- tetragonal Zr$_6$WPt in I4/mmm, no. 139, at 4.5 gigapascals: HSE06 (remark: without LO-TO splitting) highest zone-center phonon frequency 217 cm-1
- hexagonal BaO in P6$_3$mc, no. 186: LDA (remark: without LO-TO splitting) highest zone-center phonon frequency 388 cm-1; vs lab value: BaO (Fm-3m): highest zone-centre phonon = 146 cm⁻¹ (infrared TO mode)
- hexagonal ScCd$_2$ in P6/mmm, no. 191: LDA formation energy -0.31 eV/atom
- monoclinic GeSi$_3$C$_3$Sn in Cm, no. 8, -0.5% equibiaxial strain in (010): r2SCAN energy relative to the unstrained cell 0.794 meV/atom, mean in-plane stress, positive in tension -1.758 GPa